Computed values

Compound; Symmetry; Case; Theory; Remark; Result; experiment
ZrTa2PdZn2; I4mm; -; DFT (r2SCAN); -; "D_calc 11.36 g/cm^3; nearest-neighbor distance averaged over all atoms 2.748 angstrom; cell parameter a 4.882 angstrom; unit-cell parameter c 16.93 angstrom; average distance from Zr to its 8 nearest neighbors 2.831 angstrom; average distance from Ta to its 8 nearest neighbors 2.796 angstrom"; -
Y2Pd4AlGa3; Amm2; -; vdW-DF3-opt2; -; ΔEf -0.80 eV per atom; -
Ru10SiGe; C2/m; -; HSEsol; doubtful: the cell and its end members may not have kept one structure; ΔE_mix vs. Cmmm Ru5Si and Cmmm Ru5Ge 1.842 meV per atom; -
Ge3STe2; Cm; -; DFT (r2SCAN); -; cell volume per atom 26.0 Å³/atom; -
Hf3AuCu2; P4/mmm; -; SevenNet-l3i5 (machine-learned potential); -; K0 139 GPa; -
IrSn2; Fm-3m; -; PET-MAD-S 1.6 (machine-learned potential); -; cell volume per atom 21.6 Å³/atom; volume = 21.22 Å³/atom (diffraction)
InB4NAs4; R3m; +2.4% biaxial strain in the (10-10) plane, other dimensions held; DFT (PBEsol); without LO-TO splitting; maximum zone-center phonon frequency (no LO-TO splitting) 884 1/cm; -
ScPd2Ag; P4/mmm; -; PET-OMat-S (machine-learned potential); -; cell volume per atom 16.7 Å³/atom; -
Mg3Hg2Te5; R3m; at 4 GPa; hybrid DFT (HSE06); -; "cell parameter a 4.487 angstrom; unit-cell parameter c 54.27 angstrom; D_calc 5.855 g/cm^3; nearest-neighbor distance averaged over all atoms 2.727 angstrom; shortest Hg–neighbor distance in the first coordination shell 2.760 angstrom; distance from mercury to the furthest atom in its first coordination sphere 2.771 angstrom"; -
LaNaOTe; P4/nmm; -; r²SCAN+D3(BJ)-ATM; -; "min. optical phonon freq. at Γ (imag. as negative) 59.86 1/cm; direction-averaged optical dielectric constant 5.483; directionally averaged long-wavelength refractive index 2.341; ne − no -0.101"; -
hcp Ag; P63/mmc; +2% biaxial strain in the (11-20) plane, other dimensions held; DFT (r2SCAN); -; min. optical phonon freq. at Γ (imag. as negative) 54.94 1/cm; -
BaNiZnAl2; I4mm; -; PET-OMat-S (machine-learned potential); -; "Voigt–Reuss–Hill shear modulus 19.69 GPa; Hill-averaged Young's modulus 51.74 GPa; c11 74.03 GPa; c12 31.32 GPa; c13 38.01 GPa; c33 55.85 GPa"; -
LuZr2N3; P-3m1; -; optB86b-vdW+U; -; cell volume per atom 12.3 Å³/atom; -
Li3VS2Se2; Cmm2; -; r²SCAN+D3(BJ)-ATM; -; cell volume per atom 26.4 Å³/atom; -
Mg2Sc2Pd; I4/mmm; -; HISS; -; cell volume per atom 21.4 Å³/atom; -
ScCu5; F-43m; -; SCAN+rVV10; -; calculated Eg 0.00 eV; -